## Y-124 (Y124)
vdW-DF3-opt2 results
cell volume per atom: 13.4 Å3/atom
expt.: volume 13.49 Å³/atom (295 K, diffraction)

## LiCu3TiS4 [#215]
vdW-DF3-opt2 results
cell volume per atom: 18.0 Å3/atom

## MnPSe3 (manganese selenophosphate) [#148]
LAK results
cell volume per atom: 25.4 Å3/atom

## B2 RuAl [Pm-3m]
r2SCANh results
cell volume per atom: 13.1 Å3/atom
expt.: volume 13.39 Å³/atom (diffraction)

## Ni2Mo3O8 [P63mc]
GGA-PBEsol results
cell volume per atom: 10.6 Å3/atom

## olivine-type lithium nickel phosphate
revPBE results
cell volume per atom: 10.4 Å3/atom
expt.: volume 9.81 Å³/atom (diffraction)

## Sr3Cu2Sc2O5S2 [#139]
GGA-PBE results
cell volume per atom: 15.6 Å3/atom
expt.: volume 15.42 Å³/atom (diffraction)

## rhombohedral chromic bromide
revPBE+D3 results
remark: D3 may have made this false
cell volume per atom: 25.4 Å3/atom
expt.: volume 25.74 Å³/atom (diffraction)

## monoclinic boron trisulfide [#14]
PET-MAD (a learned potential that was trained on r2SCAN), at its own relaxed structure and not DFT's results
cell volume per atom: 21.4 Å3/atom
expt.: volume 20.04 Å³/atom (diffraction)

## zabuyelite (dilithium carbonate) [#15]
r²SCAN results
cell volume per atom: 9.7 Å3/atom
expt.: volume 9.88 Å³/atom (diffraction)

## B33 HfPt [Cmcm]
GGA-PBEsol results
cell volume per atom: 18.3 Å3/atom
expt.: HfPt (Pm-3m): volume 16.85 Å³/atom (diffraction)

## ErVO4 [I41/amd]
r2SCAN+rVV10 results
cell volume per atom: 12.8 Å3/atom
expt.: volume 13.17 Å³/atom (diffraction)